Computed values

r2SCAN meta-GGA gives β-LaB5O9 a C44 of 64.2 GPa, a C55 of 46.2 GPa, a C66 of 50.3 GPa, a C15 of 19.5 GPa, a C25 of 5.4 GPa and a C35 of -5.3 GPa.

r2SCAN meta-GGA predicts that Ba2GdAmO6 (space group Fm-3m) has a volume per atom of 16.6 Å^3/atom.

r2SCAN meta-GGA gives ABW-type RbAlSiO4 an average QTAIM atomic volume of Rb of 26.9 Å3, an average QTAIM atomic volume of Al of 3.5 Å3, an average QTAIM atomic volume of Si of 2.7 Å3 and an average QTAIM atomic volume of O of 18.2 Å3.

r2SCAN+rVV10 predicts that Cs2MnSnS4 (space group Fddd) has a shortest Sn–S distance of 2.40 angstrom, a shortest Mn–S distance of 2.44 angstrom and a shortest Cs–S distance of 3.62 angstrom.

r2SCAN meta-GGA gives RbBa(CO3)F (space group P-6m2) an average QTAIM atomic volume of Rb of 28.0 Å3, an average QTAIM atomic volume of Ba of 23.8 Å3, an average QTAIM atomic volume of C of 3.6 Å3, an average QTAIM atomic volume of O of 17.3 Å3 and an average QTAIM atomic volume of F of 19.7 Å3.

r2SCAN meta-GGA predicts that CrAgAl2 (space group P4/mmm) has a modulus of elasticity in shear of 64.9 GPa, a modulus of elasticity of 164 GPa, a Poisson coefficient of 0.26, a crystal density of 5.89 g/cc, an incompressibility K of 112 GPa and an elastic anisotropy (universal index) of 1.0.

r2SCAN meta-GGA predicts that PdS (space group P42/mmc) has a volume per atom of 18.9 Å^3/atom. In the lab, PdS (P42/m) shows a volume of 17.08 Å³/atom (diffraction).

HSE06 hybrid DFT predicts that RbK2NpS4 (space group P2/m) has a calculated minimum direct band gap of 1.75 eV.